| Formula | Symmetry | System | Functional | Result | experiment |
|---|---|---|---|---|---|
| CdHf₃N₄ | Pm3̄m, No. 221 | - | PET-MAD-S 1.6 (machine-learned potential) | V/N 11.9 Å³/atom | - |
| HfSnS₂Se₂ | P3̄m1, No. 164 | (0001) biaxial strain, ε = -1% | r²SCAN+D3(BJ) | V/N 23.6 Å³/atom | - |
| Y₂Ru₂Ga | Immm, No. 71 | - | PBEsol | frequency of the lowest Γ-point optical mode (negative values denote imaginary frequencies) 98.93 cm-1 | - |
| CrB-type niobium monoboride | - | - | r2SCAN | a-axis length 3.298 angstrom; b-axis lattice constant 8.746 angstrom; unit cell dimension c 3.167 angstrom; crystal density 7.542 g cm⁻³; average nearest-neighbour interatomic distance 2.146 angstrom | a = 3.296, b = 8.722, c = 3.165 Å (polycrystal, 295 K, powder X-ray diffraction, on the paper's own axes), density = 7.5 g/cm³ |